Calculated properties

Calculations on Ru2ScB3 (space group Cmcm) with r2SCAN meta-GGA (remark: the magnetic order is undecided) yield a max. atomic moment of 0.07 μB, a saturation magnetisation μ_0M_s of 0.01 T, a magnitude of the spin polarisation P at the Fermi energy of 45 % and an E(lowest non-FM order) − E(FM) of 1 meV per magnetic atom.

Calculations on Mn3FeS6 (space group Pm) with HSE06 hybrid DFT yield a max. atomic moment of 4.39 μB, a saturation magnetisation μ_0M_s of 0.00 T and an E(lowest non-FM order) − E(FM) of -55 meV per magnetic atom.

Calculations on Th2C (space group R-3m) with r2SCAN meta-GGA yield a max. atomic moment of 0.04 μB, a saturation magnetisation μ_0M_s of 0.03 T and a magnitude of the spin polarisation P at the Fermi energy of 11 %.

With r2SCAN meta-GGA, we obtain for Cu3Ti3O (space group Fd-3m) a max. atomic moment of 0.26 μB, a saturation magnetisation μ_0M_s of 0.19 T, a magnitude of the spin polarisation P at the Fermi energy of 11 % and an E(lowest non-FM order) − E(FM) of 12 meV per magnetic atom.

With r2SCAN meta-GGA, we obtain for Zn2PtTi (space group Fm-3m) a max. atomic moment of 0.60 μB, a saturation magnetisation μ_0M_s of 0.00 T, a magnitude of the spin polarisation P at the Fermi energy of 0.00 % and an E(lowest non-FM order) − E(FM) of -11 meV per magnetic atom.

Calculations on Ni3Co4 (space group P6_3/m) with r2SCAN+rVV10 yield a max. atomic moment of 1.96 μB, a saturation magnetisation μ_0M_s of 1.50 T, a magnitude of the spin polarisation P at the Fermi energy of 62 % and an E(lowest non-FM order) − E(FM) of 131 meV per magnetic atom.

With r2SCAN meta-GGA, we obtain for Fe3Ge2 (space group P-6m2) a max. atomic moment of 2.72 μB, a saturation magnetisation μ_0M_s of 1.19 T, a magnitude of the spin polarisation P at the Fermi energy of 34 % and an E(lowest non-FM order) − E(FM) of 46 meV per magnetic atom. In the lab, Fe1.5Ge (alloy, Ni2In type, P63/mmc) shows a saturation moment per atom of 0.84 μB.

Calculations on Sr2MnCO3F5 (space group P2_1/c) with r2SCAN+U (remark: the magnetic order is undecided) yield a max. atomic moment of 3.34 μB, a saturation magnetisation μ_0M_s of 0.29 T and an E(lowest non-FM order) − E(FM) of 0.0 meV per magnetic atom.

Calculations on Sr2CuGa3 (space group Fmmm) with r2SCAN meta-GGA yield a max. atomic moment of 0.06 μB, a saturation magnetisation μ_0M_s of 0.00 T, a magnitude of the spin polarisation P at the Fermi energy of 0.00 % and an E(lowest non-FM order) − E(FM) of -7 meV per magnetic atom.

With r2SCAN meta-GGA, we obtain for Fe7PtN2 (space group Fm-3m) a max. atomic moment of 3.12 μB, a saturation magnetisation μ_0M_s of 2.04 T, a magnitude of the spin polarisation P at the Fermi energy of 46 % and an E(lowest non-FM order) − E(FM) of 94 meV per magnetic atom.

Calculations on Cd2Sr4N (space group I4_1/amd) with r2SCAN meta-GGA yield a max. atomic moment of 0.14 μB, a saturation magnetisation μ_0M_s of 0.00 T and a magnitude of the spin polarisation P at the Fermi energy of 0.00 %.

Calculations on Ni3O8 (space group R-3) with r2SCAN meta-GGA yield a max. atomic moment of 1.39 μB, a saturation magnetisation μ_0M_s of 0.13 T, a magnitude of the spin polarisation P at the Fermi energy of 38 % and an E(lowest non-FM order) − E(FM) of -20 meV per magnetic atom.

Calculations on V2Lu2O7 (space group C2/m) with r2SCAN meta-GGA (remark: the magnetic order is undecided) yield a max. atomic moment of 0.77 μB, a saturation magnetisation μ_0M_s of 0.15 T and an E(lowest non-FM order) − E(FM) of 0.0 meV per magnetic atom. Experiment gives V2Lu2O7 (Fd-3m) an ordered moment of 0.95 μB (powder, for V, 5 K, SQUID saturation moment per V). Experiment gives V2Lu2O7 (pyrochlore, Fd-3m) a saturation moment per atom of 0.169 μB (4.2 K).

Calculations on Y2Cu2O5 (space group Pnma) with r2SCAN+U yield a max. atomic moment of 0.62 μB, a saturation magnetisation μ_0M_s of 0.00 T and an E(lowest non-FM order) − E(FM) of -42 meV per magnetic atom.

Calculations on Cu6YO8I (space group Fm-3m) with r2SCAN meta-GGA (remark: the magnetic order is undecided) yield a max. atomic moment of 0.45 μB, a saturation magnetisation μ_0M_s of 0.24 T, a magnitude of the spin polarisation P at the Fermi energy of 97 % and an E(lowest non-FM order) − E(FM) of 4 meV per magnetic atom.

Calculations on MnTm6Pb2S14 (space group P3) with r2SCAN meta-GGA (remark: 4f moments left out; the magnetic order is undecided) yield a max. atomic moment of 4.22 μB, a saturation magnetisation μ_0M_s of 0.12 T and an E(lowest non-FM order) − E(FM) of -3 meV per magnetic atom.

With r2SCAN+U, we obtain for NiKAsO4 (space group R-3) a max. atomic moment of 1.71 μB, a saturation magnetisation μ_0M_s of 0.00 T and an E(lowest non-FM order) − E(FM) of -5 meV per magnetic atom. Experiment gives NiKAsO4 (R-3) an ordered moment of 1.8 μB (for Ni, neutron powder diffraction).

With r2SCAN+rVV10, we obtain for Ga2Co3Ta (space group P-3m1) a max. atomic moment of 0.90 μB, a saturation magnetisation μ_0M_s of 0.32 T, a magnitude of the spin polarisation P at the Fermi energy of 53 % and an E(lowest non-FM order) − E(FM) of 51 meV per magnetic atom.

Calculations on AlZr3O (space group Pm-3m) with r2SCAN+rVV10 (remark: the magnetic order is undecided) yield a max. atomic moment of 0.09 μB, a saturation magnetisation μ_0M_s of 0.10 T, a magnitude of the spin polarisation P at the Fermi energy of 4 % and an E(lowest non-FM order) − E(FM) of 1 meV per magnetic atom.

With r2SCAN meta-GGA, we obtain for Sc4CP2 (space group Pbam) (remark: the magnetic order is undecided) a max. atomic moment of 0.16 μB, a saturation magnetisation μ_0M_s of 0.11 T and a magnitude of the spin polarisation P at the Fermi energy of 3 %.

Calculations on Cr2Nb2C3 (space group C2/m) with r2SCAN meta-GGA yield a max. atomic moment of 1.20 μB, a saturation magnetisation μ_0M_s of 0.00 T, a magnitude of the spin polarisation P at the Fermi energy of 0.00 % and an E(lowest non-FM order) − E(FM) of -45 meV per magnetic atom.

With r2SCAN+U, we obtain for V4CaO10 (space group Pmm2) a max. atomic moment of 0.69 μB, a saturation magnetisation μ_0M_s of 0.00 T and an E(lowest non-FM order) − E(FM) of -23 meV per magnetic atom.

With r2SCAN meta-GGA, we obtain for Ca2FeAlPO3 (space group P4/nmm) a max. atomic moment of 2.26 μB, a saturation magnetisation μ_0M_s of 0.00 T and an E(lowest non-FM order) − E(FM) of -160 meV per magnetic atom.

Calculations on Sn2Ti5 (space group R-3m) with r2SCAN meta-GGA yield a max. atomic moment of 0.99 μB, a saturation magnetisation μ_0M_s of 0.00 T, a magnitude of the spin polarisation P at the Fermi energy of 0.00 % and an E(lowest non-FM order) − E(FM) of -39 meV per magnetic atom.

Calculations on Fe7Pt (space group Im-3m) with r2SCAN meta-GGA yield a max. atomic moment of 2.95 μB, a saturation magnetisation μ_0M_s of 2.33 T, a magnitude of the spin polarisation P at the Fermi energy of 24 % and an E(lowest non-FM order) − E(FM) of 188 meV per magnetic atom.

Calculations on hexagonal InGdO3 with r2SCAN meta-GGA (remark: the magnetic order is undecided) yield a max. atomic moment of 6.87 μB, a saturation magnetisation μ_0M_s of 0.38 T and an E(lowest non-FM order) − E(FM) of -3 meV per magnetic atom.

With r2SCAN+U, we obtain for Ti2Cr2LaCa3O12 (space group P1) a max. atomic moment of 2.25 μB, a saturation magnetisation μ_0M_s of 0.00 T and an E(lowest non-FM order) − E(FM) of -11 meV per magnetic atom.

Calculations on ZrFe3Si2 (space group C2/m) with r2SCAN meta-GGA yield a max. atomic moment of 2.57 μB, a saturation magnetisation μ_0M_s of 0.00 T, a magnitude of the spin polarisation P at the Fermi energy of 0.00 % and an E(lowest non-FM order) − E(FM) of -47 meV per magnetic atom.

With r2SCAN meta-GGA, we obtain for Ba2NiRuO6 (space group Fm-3m) a max. atomic moment of 1.68 μB, a saturation magnetisation μ_0M_s of 0.36 T, a magnitude of the spin polarisation P at the Fermi energy of 100 % and an E(lowest non-FM order) − E(FM) of 12 meV per magnetic atom.

Calculations on Al8Mn4Nd (space group I4/mmm) with r2SCAN meta-GGA (remark: 4f moments left out) yield a max. atomic moment of 2.87 μB, a saturation magnetisation μ_0M_s of 0.00 T, a magnitude of the spin polarisation P at the Fermi energy of 0.00 % and an E(lowest non-FM order) − E(FM) of -8 meV per magnetic atom.

With r2SCAN meta-GGA, we obtain for AlZn2Ti5 (space group P4/mmm) (remark: the magnetic order is undecided) a max. atomic moment of 0.71 μB, a saturation magnetisation μ_0M_s of 0.00 T and a magnitude of the spin polarisation P at the Fermi energy of 0.00 %.

Calculations on Sc3CoC4 (space group Immm) with r2SCAN meta-GGA yield a max. atomic moment of 0.59 μB, a saturation magnetisation μ_0M_s of 0.00 T, a magnitude of the spin polarisation P at the Fermi energy of 0.00 % and an E(lowest non-FM order) − E(FM) of -6 meV per magnetic atom.